DFT results

[DFT-r2SCAN] monoclinic Se4Ti3 in C2/m, no. 12, +1.2% shear strain between [010] and [001] (remark: doubtful): largest spin moment on one atom = 0.585 μB
[ωB97X] KGdTe2 in R-3m: largest spin moment on one atom = 6.861 μB
[DFT-r2SCAN] V4Cu5O12 in C2/c: largest spin moment on one atom = 0.914 μB
[DFT-r2SCAN] CoWF6 in R-3: largest spin moment on one atom = 2.693 μB
[DFT-HSE06] cubic F3GaV in Pm-3m, no. 221, +2% biaxial strain in the (001) plane, other dimensions held: largest spin moment on one atom = 2.429 μB, energy relative to the unstrained cell = 6.270 meV/atom, mean in-plane stress, positive in tension = 3.329 GPa
[DFT-PBEsol] orthorhombic Ge4MnSe5 in Immm, no. 71: largest spin moment on one atom = 4.207 μB
[Hartree-Fock] cubic Ba2NiO6U in Fm-3m, no. 225: largest spin moment on one atom = 1.901 μB
[PBEsol+SOC] cubic Co7In in Fm-3m, no. 225: largest spin moment on one atom = 1.719 μB, largest orbital moment on one atom, in size = 0.097 μB
[DFT-PBEsol] O3-CrLiO2, -0.8% uniaxial strain along [0001] (remark: not the ground state): largest spin moment on one atom = 2.805 μB, energy relative to the unstrained cell = 0.423 meV/atom, uniaxial stress, positive in tension = -1.500 GPa; vs expt.: unstrained CrLiO2 (R-3m): ordered moment 2.68 μB (for Cr, give or take 0.13)
[DFT-HSE06] cubic Ni3Pb in Pm-3m, no. 221, on the lattice of Pd3Pb: largest spin moment on one atom = 0.771 μB
[HSE03] CsKUBr6 in F-43m, +1.5% biaxial strain in the (111) plane (remark: doubtful: the cells may be in different spin or electronic states, so their differences needn't come from the stated change): largest spin moment on one atom = 2.043 μB
[DFT-PBEsol] cubic Ba2MnS6U in Fm-3m, no. 225, +0.5% uniaxial strain along [110]: largest spin moment on one atom = 3.642 μB, energy relative to the unstrained cell = 0.133 meV/atom, uniaxial stress, positive in tension = 0.360 GPa